Simulation summary

Calculations on C<sub>4</sub>H<sub>12</sub>Si (space group Pnma) with PET-OMat-S+D3(BJ) (machine-learned potential) yield a volume of 9.2 Å³/atom.

Calculations on Sr5N2Se2 (space group C2/m) (at 2 GPa) with HSE06 yield a volume of 25.4 Å³/atom.

With PET-OMAD-S+D3(BJ) (machine-learned potential), we obtain for CuAu-ordered Ga<sub>2</sub>PAs a volume of 20.7 Å³/atom.

Calculations on Hf<sub>2</sub>TiS<sub>6</sub> (space group P-31m) with LDA yield a volume of 19.5 Å³/atom.

With PBEsol, we obtain for Zr<sub>4</sub>CrN<sub>5</sub> (space group R-3m) (+1.2% uniaxial strain along [0001]) a volume of 11.1 Å³/atom.

Calculations on InGaS3 (space group P61) (-1.5% uniaxial strain along [0001]) with PET-OMat-S (machine-learned potential) yield a volume of 24.7 Å³/atom.

Calculations on Mg<sub>3</sub>Y<sub>3</sub>PtCu<sub>2</sub> (space group P-62m) with PBEsol yield a volume of 20.8 Å³/atom.

With MACE-MPA-0 (machine-learned potential), we obtain for La<sub>2</sub>Mn<sub>2</sub>O<sub>5</sub> (space group Pbam) (remark: doubtful: it relaxed to a cell whose proportions differ from the given one's by over 8%) a volume of 15.4 Å³/atom.

With BEEF-vdW, we obtain for Ti3Mo2C2N3 (space group R3m) (at 5 GPa) a volume of 9.9 Å³/atom.

With r²SCAN, we obtain for Sc3FeO6 (space group Cmc21) (remark: not the ground state) a volume of 11.2 Å³/atom.

With r²SCAN, we obtain for ZrCo<sub>2</sub>Ge<sub>3</sub> (space group I4/mmm) (-3% biaxial strain in the (001) plane) a volume of 14.6 Å³/atom.

Calculations on GeS2 (space group P21/c) with rev-vdW-DF2 yield a volume of 24.0 Å³/atom. Experimentally, GeS2 (I-42d) has a volume of 22.88 Å³/atom (diffraction).

Calculations on Pd<sub>3</sub>Cu<sub>2</sub>In<sub>2</sub> (space group R-3m) (+0.5% biaxial strain in the (0001) plane) with PBEsol yield a volume of 15.6 Å³/atom.

Calculations on arsenic triselenide (space group C2/m) (-1% uniaxial strain along [010]) with rev-vdW-DF2 yield a volume of 23.9 Å³/atom. Experimentally, unstrained As2Se3 (C2/m) has a volume of 23.13 Å³/atom (diffraction).

With PBE0, we obtain for Ag<sub>2</sub>AlBSe<sub>4</sub> (space group I-4) a volume of 21.8 Å³/atom.

With PBEsol, we obtain for CoGaAl<sub>2</sub> (space group Cmcm) a volume of 13.8 Å³/atom.

With PBEsol, we obtain for CsHgSbCl<sub>6</sub> (space group P312) a volume of 35.1 Å³/atom.

With PET-OMAD-S+D3(BJ) (machine-learned potential), we obtain for C5H4N2O2 (space group P21/m) (-3% uniaxial strain along [010]) a volume of 9.1 Å³/atom. In experiments on unstrained C5H4N2O2 (P21/m), the volume is 10.17 Å³/atom (293 K, diffraction).

Calculations on VMo<sub>3</sub> (space group Fm-3m) (at 5 GPa) with LDA yield a volume of 14.2 Å³/atom.

Calculations on CaPb2 (space group R-3m) with r²SCAN yield a volume of 34.0 Å³/atom.

With PET-OMat-S (machine-learned potential), we obtain for La2Ag3Al4Ge (space group P-4m2) a volume of 21.4 Å³/atom.

With r2SCAN+D4, we obtain for C<sub>3</sub>H<sub>5</sub>N<sub>3</sub>O<sub>8</sub> (space group Cmc2<sub>1</sub>) (at 8 GPa) a volume of 8.0 Å³/atom. Experiment gives C3H5N3O8 (Cmc21) at ambient pressure a volume of 10.48 Å³/atom (293 K, diffraction).

With r²SCAN, we obtain for gamma-tellurium dioxide (space group P2<sub>1</sub>2<sub>1</sub>2<sub>1</sub>) (+1% uniaxial strain along [001]) a volume of 15.7 Å³/atom. Experiment gives unstrained TeO2 (P212121) a volume of 15.23 Å³/atom (diffraction).

Calculations on SrCu<sub>4</sub>P<sub>3</sub> (space group P4/mmm) with PBEsol yield a volume of 15.0 Å³/atom.

With PBEsol, we obtain for La<sub>2</sub>Pd<sub>4</sub>Al<sub>3</sub>Si (space group P-4m2) (+0.8% biaxial strain in the (100) plane) a volume of 19.0 Å³/atom.

With PBEsol, we obtain for CaMgGe (space group P-62m) (+1.6% uniaxial strain along [0001]) a volume of 22.8 Å³/atom.

Calculations on LaAu (space group P6<sub>3</sub>/mmc) with MACE-MPA-0 (machine-learned potential) yield a volume of 30.7 Å³/atom.

Calculations on Hg2Ge2PAs3 (space group C2) (-0.5% biaxial strain in the (001) plane) with PBEsol yield a volume of 24.3 Å³/atom.

With r²SCAN, we obtain for SnGeO4 (space group P21/c) a volume of 10.7 Å³/atom.

With LDA, we obtain for Cu<sub>4</sub>PbGeS<sub>4</sub>Se<sub>2</sub> (space group Cm) a volume of 19.5 Å³/atom.

Calculations on Cd<sub>7</sub>S<sub>5</sub>SeTe (space group R3m) (at 3 GPa) with PBEsol yield a volume of 20.4 Å³/atom.

With PBEsol+D3, we obtain for silver thiophosphate (space group I-42m) a volume of 20.5 Å³/atom. Experiment gives Ag3PS4 (Pmn21) a volume of 21.32 Å³/atom (diffraction).